Crystal	Space group	System	Functional	Remark	Result	experimental value
CoClI	-	isolated sheet	PBEsol	-	magnetic moment per atom 0.86 μ_B/atom	-
WPb2	P6222	-	PBE	-	formation energy from the elements 1.09 eV per atom	-
PtPdGeSi	Pm	-	PBEsol	-	mean density of states in a window of roughly ±0.2 eV centred on E$_F$ 0.277 states/eV per atom	-
HfTaV4	R-3m	-1.5% biaxial strain in the (11-20) plane	PBE	doubtful	mean density of states in a window of roughly ±0.4 eV centred on E$_F$ 1.462 states/eV per atom	-
ordered Cd$_{0.5}$Zn$_{0.5}$Se$_{0.5}$Te$_{0.5}$	P3m1, no. 156	ε$_{biax}$ = -1% in the (0001) plane	PBEsol	-	a-axis length 4.221 angstrom; unit cell dimension c 7.182 angstrom; mass density 5.759 g/cc; mean NN distance 2.577 angstrom; shortest bond length from Te to its first coordination sphere 2.624 angstrom; maximum first-shell bond length around tellurium 2.739 angstrom	-
CuAu-ordered Al$_{0.5}$Ga$_{0.5}$N	P$\bar{4}$m2, no. 115	-	PET-MAD-S 1.6+D3(BJ) (machine-learned potential)	-	atomic volume 10.8 Å³/atom	-
B20 ruthenium monosilicide	-	-	PBEsol	-	calculated bandgap energy 0.22 eV	band gap 0.26 eV (electrical transport)
Bi$_2$InSbSe$_6$	-	isolated sheet	PBEsol	doubtful	conduction band minimum below the vacuum level 4.79 eV	-
AgMnF4	Pbcn	-	PBE+U	-	atomic volume 14.6 Å³/atom	-
TiTaO$_4$	P$\bar{4}$m2, no. 115	-	PBE	without LO-TO splitting	highest optical phonon frequency at Γ 674 cm^-1	-
ε-ditungsten carbide	-	ε$_{biax}$ = -0.75% in the (0001) plane	rSCAN	-	atomic volume 12.3 Å³/atom	-
Ge$_3$C	P3m1, no. 156	-	TPSS	-	mean density of states in a window of roughly ±0.2 eV centred on E$_F$ 0.274 states/eV per atom	-